Computed values

CoC2N2S2 [C2/m], two-dimensional crystal, 1 ML
functional: rev-vdW-DF2
enthalpy of formation: 0.15 eV per atom

VP, (10-10) film, about 8 Å thick, with S for the outermost P
functional: PBE
remark: doubtful
E_vac − E_F: 4.20 eV

MgZn2Se3 [P3m1], neutral V(Mg), supercell size: 24 atoms
functional: HSE06
calculated largest gap near E_F: 1.972 eV
calculated HOMO-LUMO energy gap ΔE_HL: 0.000 eV
net spin magnetic moment per cell: 1.999 μ_B
maximum site-projected spin moment: 0.291 μ_B

4H-tin disulfide, two-dimensional crystal, 2-layer stack
functional: PBE+D3
E_vac − E_CBM: 5.45 eV
experiment: SnS2 (P-3m1): electron affinity 4.24 eV

ordered In0.5Ga0.5As0.5Sb0.25P0.25 [Pm]
functional: PBEsol
remark: doubtful
Voigt–Reuss–Hill shear modulus: 31.82 GPa
Hill Young's modulus E_H: 80.95 GPa
Poisson's ratio from the Hill-averaged bulk and shear moduli: 0.272
hardness (Vickers, empirical estimate): 4.805 GPa
polycrystalline longitudinal sound velocity: 4.356 km s⁻¹
aggregate shear-wave velocity V_S: 2.438 km s⁻¹

ordered Na0.5Li0.5AlSe2 [C222_1], neutral F(i), 32-atom supercell, referenced to the pure elements
functional: PBEsol
formation energy: -2.66 eV

Zn6S4SeTe [P3m1], Al(Zn) (site 5 of 6), Al doping level: 16.7%
functional: PBE
calculated HOMO-LUMO energy gap ΔE_HL: 0.000 eV

B2 NiMn [Pm-3m], (110) surface, 8.1 Å film
functional: WC
E_vac − E_F: 4.50 eV

MgAu2SiS4 [Pmn2_1], two-dimensional crystal, 1 ML
functional: optB86b-vdW
E_vac − E_VBM: 5.44 eV

Al2CTe, (11-20)-oriented film, approximately 7 Å thick, indexed in the ordered unit cell, with Se on the outermost Te sites
functional: PBE
E_vac − E_VBM: 4.94 eV

ordered Mg0.5Zn0.5Cl2 [Pc]
functional: r2SCAN
electron effective mass: 0.47 m_0

KAlTi2O6 [Amm2], (110) surface, 4.3 Å film
functional: HSE06
calculated smallest direct gap: 4.880 eV

ordered Ge0.25Si0.75O2 [C2], neutral V(Si) (site 1 of 2), supercell size: 24 atoms
functional: PBEsol
net spin magnetic moment per cell: 4 μ_B
maximum site-projected spin moment: 0.722 μ_B

Pb2Sn4Se3Te3 [P2/m], neutral Se-on-Pb antisite (next to 4 Se and 2 Te), 24-atom cell
functional: PBEsol
calculated HOMO-LUMO energy gap ΔE_HL: 0.000 eV

SnGe2SiO8 [Pm]
functional: PBEsol
mean interatomic distance between germanium and its 6 nearest neighbouring atoms: 1.906 Å
mean interatomic distance between tin and its 6 nearest neighbouring atoms: 2.028 Å

ordered Al2Sn0.5Ge0.5SiO7 [Cm]
functional: r2SCAN
volume: 10.8 A^3/atom

orthorhombic NiGe [Pnma], (010) surface, 5.2 Å film
functional: PBE
electronic density of states near the Fermi level (within about 0.4 eV): 0.575 states/eV per atom

AlGaS2Te [Imm2], I(Te) (next to 2 Ga), 1 out of 6
functional: PBEsol
net spin magnetic moment per cell: 0.926 μ_B
maximum site-projected spin moment: 0.106 μ_B

SiGe5 [I-4m2], (100) surface, 4.0 Å film, hydrogen-capped
functional: LDA
E_vac − E_CBM: 2.53 eV

chromium disilicide (CrSi2) [I4/mmm], (1 1 0) facet, 10.8 Å thin film
functional: PBE
remark: doubtful: it includes the strain energy of another functional's geometry
surface energy per unit area: 1.98 J m-2

Pb3ZrHfSnO9 [Pm]
functional: r2SCAN
mean interatomic distance between tin and its 6 nearest neighbouring atoms: 2.066 Å
mean interatomic distance between hafnium and its 6 nearest neighbouring atoms: 2.081 Å

ordered LiTa0.5Nb0.5O3 [R3]
functional: SevenNet-0 (machine-learned potential)
enthalpy of formation: -2.63 eV per atom

NaBeAs [P6_3/mmc], (11-20) facet, 3.8 Å thin film
functional: LAK
E_vac − E_VBM: 4.42 eV

ordered W0.5Mo0.5O3 [Pm]
functional: rev-vdW-DF2
calculated smallest direct gap: 2.300 eV

ferroelectric LiTaO3 [R3c]
functional: PET-OMat-S+D3(BJ) (machine-learned potential)
volume: 10.5 A^3/atom
experiment: volume 10.56 Å³/atom (diffraction)

ordered Sn0.1875Si0.1875Ge0.625 [Imm2]
functional: PBEsol
remark: doubtful: it includes the strain energy of another functional's geometry
formation energy referenced to the Amm2 phases of Sn3Ge5 and Si3Ge5: 16.31 meV atom⁻¹

chalcopyrite zinc tin arsenide, (1 1 0) facet, 8.3 Å thin film
functional: MACE-MPA-0 (machine-learned potential)
surface energy per unit area: 0.51 J m-2

Au3Mg2 [P-3m1]
functional: LAK
electronic density of states near the Fermi level (within about 0.4 eV): 0.299 states/eV per atom

HfTa2Nb2C5 [Imm2]
functional: PBE
enthalpy of formation: -0.72 eV per atom

ordered Hf0.5Ti0.5ZrNbN3 [Amm2]
functional: rSCAN
remark: doubtful: it includes the strain energy of another functional's geometry
formation energy referenced to the I4mm phases of HfZrNbN3 and TiZrNbN3: 2.266 meV atom⁻¹

ordered MgS0.6Te0.4 [I-4m2], (1 0 0) facet, 8.6 Å thin film
functional: HSE06
E_vac − E_CBM: 3.02 eV

Ag3Cu3Sn2 [Pm], Ni substituting for Ag (site 2 of 3), 8.33% Ni
functional: PBEsol
electronic density of states near the Fermi level (within about 0.4 eV): 0.272 states/eV per atom